DFT results

Calculations on In2AlGaSe4 (No. 1) (-0.8% isotropic strain within the (001) plane) with TASK yield a calculated energy band gap of 0.98 eV.
Calculations on ordered Mg0.5Zn0.5O (No. 123) with DFT-HSE06 (remark: doubtful: it includes the strain energy of another functional's geometry) yield a formation energy of -2.14 eV atom⁻¹.
Calculations on TiVW6 (No. 123) with LDA (VWN) yield a calculated energy band gap of 0.00 eV.
Calculations on Mg3La3Zn2Al (P-62m) with DFT (LDA) yield a calculated energy band gap of 0.00 eV.
Calculations on La3LuN2Se2F2 (No. 8) with r²SCAN+SOC yield a mixing energy relative to La2NSeF and Lu2NSeF in the C2/m structure of 54.63 meV/atom.
Calculations on GaAl5SbAs5 (P3m1) with evGW0@r²SCAN yield a calculated energy band gap of 1.41 eV.
Calculations on MnCoSi4 (No. 123) (same cell size and shape as MnOsSi4) with r²SCAN+SOC yield a DOS within ~0.2 eV of E_F of 0.622 states/eV per atom.
Calculations on Sc2NiZn (No. 123) with DFT-r2SCAN yield a calculated energy band gap of 0.00 eV.
Calculations on Rb2In2PbSn (P4mm) (+5.4% shear strain between [001] and [110]) with OFR2 (remark: doubtful) yield a DOS within ~0.2 eV of E_F of 0.186 states/eV per atom.
With DFT-HSE06, we obtain for Mg2Cd2S3Se (No. 156) a formation energy of -1.15 eV atom⁻¹.
With r²SCAN+D4, we obtain for LaLuS2F2 (No. 12) (remark: doubtful: it includes the strain energy of another functional's geometry) a formation energy of -3.33 eV atom⁻¹.
Calculations on MoPt2Cu (No. 123) with DFT-HSE06 yield a DOS within ~0.2 eV of E_F of 0.395 states/eV per atom and a Fermi-surface average of v_F of 6.853 10⁵ m/s.
Calculations on Mn2Ge (P63/mmc) (+4.5% shear strain between [0001] and [11-20]) with DFT-r2SCAN (remark: doubtful: two programs disagree under PBEsol) yield a lowest zone-center optical phonon frequency (negative if imaginary) of 120.2 1/cm.
Calculations on In2CoNiSb2 (No. 160) with DFT-HSE06 yield a calculated energy band gap of 0.00 eV.
Calculations on wurtzite aluminium antimonide (No. 186) with PET-MAD-S 1.6 (machine-learned potential) yield a volume per atom of 29.5 Å³ per atom. Experimentally, AlSb (F-43m) has a volume of 28.86 Å³/atom (diffraction).
With mTASK, we obtain for BaIn2PbO6 (No. 148) a calculated minimum direct band gap of 3.392 eV.
With DFT-PBEsol, we obtain for MoPt6Zn (No. 123) a volume per atom of 14.8 Å³ per atom.
With N12, we obtain for ZnTe (I4/m) a calculated energy band gap of 1.21 eV. As measured, ZnTe (F-43m) has a band gap of 2.26 eV (298 K).
With rVV10, we obtain for LaHBr2 (R3m) an elastic constant C13 of 10.92 GPa, an elastic constant C33 of 31.25 GPa, an elastic constant C44 of 7.83 GPa and a Hill-averaged Poisson ratio of 0.258.
Calculations on niobium(II) sulfide (No. 187) with DFT-r2SCAN yield a volume per atom of 15.6 Å³ per atom. Measurements on it find a volume of 15.55 Å³/atom (diffraction).
With vdW-DF, we obtain for Cu3ZnGa2 (No. 123) a calculated energy band gap of 0.00 eV.
With revTPSS, we obtain for Zr2CuH2 (I4/mmm) (remark: doubtful: it includes the strain energy of another functional's geometry) a formation energy of -0.39 eV atom⁻¹.
Calculations on B4P3Sb (No. 38) (uniaxial [001] strain of +0.75%) with GFN1-xTB (tight binding) yield an energy relative to the unstrained structure of 0.520 meV/atom and an axial stress under uniaxial loading (tensile positive) of 1.701 GPa.
Calculations on In7Sn2 (No. 162) with DFT (LDA) yield a formation energy of 0.02 eV atom⁻¹.
Calculations on β-mercury(II) iodide with HSE06+D3 (remark: without LO-TO splitting) yield a highest phonon wavenumber at q = 0 (without LO–TO splitting) of 209 1/cm. Measurements on HgI2 (red, P42/nmc) find a highest zone-centre phonon of 144 cm⁻¹ (single crystal, B1g mode; some weaker modes not observed, Raman).
With PET-OMAD-S+D3(BJ) (machine-learned potential), we obtain for Zr2TiSe3H3I3 (No. 8) a formation energy of -1.09 eV atom⁻¹.
Calculations on cotunnite HfO2 (Pnma) (+2.4% biaxial strain in the (001) plane, other dimensions held) with DFT (LDA) yield an energy relative to the unstrained structure of 20.80 meV/atom and a ⟨σ_∥⟩ (tension positive) of 13.85 GPa.
Calculations on wurtzite zinc(II) oxide (No. 186) (uniaxial [11-20] strain of -1%) with DFT-r2SCAN (remark: without LO-TO splitting) yield a highest phonon wavenumber at q = 0 (without LO–TO splitting) of 547 1/cm. When unstrained ZnO (P63mc) is measured, the highest zone-centre phonon is 551.7 cm⁻¹ (single crystal, 10 K, inelastic neutron scattering).
With SevenNet-l3i5 (machine-learned potential), we obtain for CeFe2Si2 (No. 139) (remark: without LO-TO splitting) a highest phonon wavenumber at q = 0 (without LO–TO splitting) of 399 1/cm.
With DFT-HSE06, we obtain for Y2ZnIn (No. 225) ((110) biaxial strain, ε_∥ = +1.5%, ε_⊥ = 0) a calculated energy band gap of 0.00 eV.
Calculations on silver(I) dicyanamide (No. 63) with r²SCAN+D3(BJ) (remark: doubtful) yield a formation energy of 0.33 eV atom⁻¹.
Calculations on ditantalum silicide (No. 164) (-3% isotropic strain within the (10-10) plane) with DFT-r2SCAN (remark: without LO-TO splitting) yield a highest phonon wavenumber at q = 0 (without LO–TO splitting) of 442 1/cm.